Simulation summary

With GW (G₀W₀@r2SCAN), we obtain for MgBe3GeN4 in #156 (start: r²SCAN) a calculated E_g of 3.2 eV. Calculations on TlPbLaSi3O9 in #2 with DFT (r2SCAN) yield a calculated E_g of 3.6 eV. Calculations on PbRu2O6 in P-31m with hybrid DFT (HSE06) yield a calculated E_g of 1.3 eV. Calculations on TlGaTeS in #69 with hybrid DFT (HSE06) yield a calculated E_g of 0.8 eV. Calculations on Sn5SeS4 in #36 with DFT (r2SCAN) yield a calculated E_g of 1.3 eV. Experimentally, SnS0.8Se0.2 (alloy, orthorhombic, Pnma) has a smallest direct gap of 1.2 eV (film, UV-Vis transmission). With hybrid DFT (HSE06), we obtain for Mg4V6N12Te in I-43m a calculated E_g of 2.2 eV. Calculations on Cs2BaW2O8 in #166 with hybrid DFT (HSE06) yield a calculated E_g of 6.5 eV. With r2SCAN+U, we obtain for MgNiTiO(PO4)2 in #62 a calculated E_g of 3.4 eV. Calculations on MgHg4S5 in #119 with hybrid DFT (HSE06) yield a calculated E_g of 1.0 eV. With DFT (r2SCAN), we obtain for ZnCo3S4 in #121 a calculated E_g of 0.9 eV. Calculations on MgCd2ZnSb4 in #7 with hybrid DFT (HSE06) yield a calculated E_g of 0.6 eV. Calculations on NF3 (nitrogen trifluoride) in #147 with hybrid DFT (HSE06) yield a calculated E_g of 9.0 eV. With an optimally tuned hybrid with spin-orbit coupling, we obtain for γ-BiB3O6 in P21/c a calculated E_g of 5.4 eV. As measured, BiB3O6 (C2) has a band gap of 4.55 eV (single crystal). With hybrid DFT (HSE06), we obtain for CuGaGe2P4 in #121 a calculated E_g of 0.7 eV. With r2SCANh, we obtain for Ba2TiTa2WO12 in P3 a calculated E_g of 4.6 eV. With r2SCAN+U, we obtain for Cu3AsO3 in #220 a calculated E_g of 2.7 eV.